According to DFT (LDA), MoCr<sub>3</sub>O<sub>12</sub> (space group Cmmm) has a heat of formation of -1.75 eV per atom.
According to DFT-HSE06, Al2AsSb (space group F-43m) (remark: doubtful: it includes the strain energy of another functional's geometry) has a relative energy vs. P-4m2 ordering of 6.887 meV/atom.
At the EAM (force field) level, Ni<sub>3</sub>Co<sub>3</sub>Fe<sub>2</sub> (space group P4mm) (-1.5% isotropic strain within the (001) plane) shows an atomic volume of 11.1 Å³/atom.
According to r²SCAN+rVV10, TiWSSe<sub>3</sub> (space group P3m1) (remark: doubtful: it includes the strain energy of another functional's geometry) has a heat of formation of -0.92 eV per atom.
According to DFT-HSE06, Mn<sub>2</sub>SSe (space group P4mm) (+1.5% isotropic strain within the (001) plane) has a largest local magnetic moment (spin contribution) of 4.079 μ_B.
According to DFT-r2SCAN, spinel Al<sub>2</sub>ZnSe<sub>4</sub> has an atomic volume of 21.2 Å³/atom. Experiment gives Al2ZnSe4 (I-4) a volume of 23.58 Å³/atom (diffraction).
According to DFT-PBEsol, CuInO (space group Cmme) (remark: doubtful: it relaxed to a cell whose proportions differ from the given one's by over 8%) has a Hill shear modulus of 6.92 GPa, a VRH-averaged elastic modulus E of 19.82 GPa, a ν (Hill average) of 0.432, a polycrystalline longitudinal sound velocity of 2.945 km/s, an aggregate shear-wave velocity V<sub>S</sub> of 1.018 km/s and a Debye temperature (elastic) of 136.4 K.
At the HSE06@PBE level, Au<sub>2</sub>Rb<sub>2</sub>I<sub>3</sub>Cl<sub>3</sub> (space group Fmm2) (using the Cs<sub>2</sub>Au<sub>2</sub>I<sub>3</sub>Cl<sub>3</sub> cell parameters) shows a calculated band gap E<sub>g</sub> of 1.01 eV.
According to DFT-PBEsol, Fe<sub>2</sub>BiTiO<sub>6</sub> (space group R3) (remark: not the ground state) has a density of states within about 0.2 eV of the Fermi energy of 0.578 states/eV per atom, a spin polarization P close to the Fermi level of -98.58 % and a largest local magnetic moment (spin contribution) of 3.797 μ_B.
At the DFT (LDA) level, V<sub>3</sub>Ga<sub>3</sub>N<sub>8</sub> (space group P-6) shows a density of states within about 0.4 eV of the Fermi energy of 0.154 states/eV per atom.
According to LAK, Sn3SiC4 (space group P-43m) (-1.6% biaxial strain in the (001) plane) has a m<sub>h</sub>* (harmonic average over directions) of 0.495 mₑ, an energy relative to the unstrained structure of 6.770 meV/atom and an average in-plane stress (σ<sub>xx</sub> + σ<sub>yy</sub>)/2 (tensile > 0) of -4.651 GPa.
At the DFT-r2SCAN level, an atomically thin sheet of PtSnS<sub>2</sub>Se<sub>2</sub> shows a calculated band gap E<sub>g</sub> of 1.11 eV.
At the PET-OMat-S (machine-learned potential) level, SnGeO<sub>4</sub> (space group Cmmm) (-1% isotropic strain within the (001) plane) shows an atomic volume of 11.0 Å³/atom.
At the DFT-r2SCAN level, cubic NaTaO3 (space group Pm-3m) (+3% uniaxial strain along [001]) shows a calculated band gap E<sub>g</sub> of 2.68 eV. Experiment gives unstrained NaTaO3 (perovskite, Pnma) a band gap of 4.0 eV (powder, diffuse reflectance).
According to optB88-vdW, Sn<sub>3</sub>NbS<sub>8</sub> (space group Cmmm) (external pressure of 1.5 GPa) has an atomic volume of 22.9 Å³/atom.
At the DFT-r2SCAN level, β-tin-type InSb (space group I-4m2) shows a length of lattice vector a of 5.853 Å, a c lattice constant of 3.221 Å, a density of 7.121 g/cc, an average nearest-neighbor distance ⟨d<sub>NN</sub>⟩ of 3.035 Å, a shortest center-to-vertex distance in the Sb coordination polyhedron of 3.035 Å and a distance from Sb to its farthest first-shell neighbor of 3.221 Å. Experimentally, InSb (zincblende, F-43m) has a density of 5.7751 g/cm³ (300 K).
At the PET-MAD-S 1.6 (machine-learned potential) level, Nb2GeSn (space group P-6m2) shows a lowest optical phonon frequency at Γ (imaginary shown as negative) of -77.26 cm⁻¹.
According to GLLB-SC, SnS<sub>2</sub> (space group I4/m) (under uniaxial strain of +1.5% in the [001] direction) has a m<sub>h</sub>* (harmonic average over directions) of 0.884 mₑ.
At the DFT-PBE level, ZnMnSeS (space group P3m1) shows a largest local magnetic moment (spin contribution) of 4.258 μ_B.
At the DFT (LDA) level, Al<sub>5</sub>Ga<sub>3</sub>As<sub>8</sub> (space group P3m1) shows an electron effective mass m* of 0.12 mₑ.
At the rigid-ion Morse (force field) level, Ba2SrZr3O9 (space group Pmm2) (remark: doubtful) shows a lowest optical phonon frequency at Γ (imaginary shown as negative) of 69.79 cm⁻¹.
According to DFT-r2SCAN, Sn<sub>4</sub>SiGe<sub>3</sub> (space group P3m1) (+3% isotropic strain within the (0001) plane) has an average in-plane stress (σ<sub>xx</sub> + σ<sub>yy</sub>)/2 (tensile > 0) of 3.451 GPa.
At the DFT-r2SCAN level, cubic HfPbO<sub>3</sub> shows a heat of formation of -2.83 eV per atom.
At the SevenNet-l3i5 (machine-learned potential) level, ZrSnBa<sub>2</sub>O<sub>6</sub> (space group P4/mmm) shows a lowest optical phonon frequency at Γ (imaginary shown as negative) of 79.42 cm⁻¹.
According to DFT-r2SCAN, an atomically thin sheet of Nb<sub>2</sub>PdS<sub>6</sub> has a length of lattice vector a of 3.288 Å, a unit-cell edge length b of 18.24 Å, an average nearest-neighbor distance ⟨d<sub>NN</sub>⟩ of 2.403 Å and a thickness between the outermost atoms of 3.630 Å.
At the DFT-PBEsol level, SnAgLu (space group P-62m) shows a density of states within about 0.2 eV of the Fermi energy of 0.144 states/eV per atom.
At the DFT-PBEsol level, HfSeO<sub>5</sub> (space group Pnma) (remark: doubtful: it includes the strain energy of another functional's geometry) shows a heat of formation of -1.88 eV per atom.
According to DFT-PBE, CdMg<sub>3</sub>S<sub>3</sub>Se (space group Amm2) has a Hill shear modulus of 18.19 GPa, a VRH-averaged elastic modulus E of 48.85 GPa, a ν (Hill average) of 0.343, a polycrystalline longitudinal sound velocity of 5.007 km/s and an aggregate shear-wave velocity V<sub>S</sub> of 2.451 km/s.
According to DFT (LDA), an atomically thin sheet of Zr<sub>4</sub>S<sub>5</sub>Se<sub>3</sub> (biaxially strained in plane by +0.8%) has a conduction band minimum below the vacuum level of 5.49 eV.
According to DFT-PBE, rutile-type BeF2 (space group P42/mnm) (remark: doubtful: it includes the strain energy of another functional's geometry) has a relative total energy (P3121 phase taken as zero) of 314.4 meV/atom.
At the HSE06@PBE level, GaB<sub>2</sub>Al<sub>3</sub>As<sub>6</sub> (space group P31m) shows a calculated minimum direct energy gap of 1.282 eV.
At the DFT-PBE level, Ta2NbRu3 (space group P4/mmm) (-2% biaxial strain in the (001) plane) shows an atomic volume of 15.8 Å³/atom.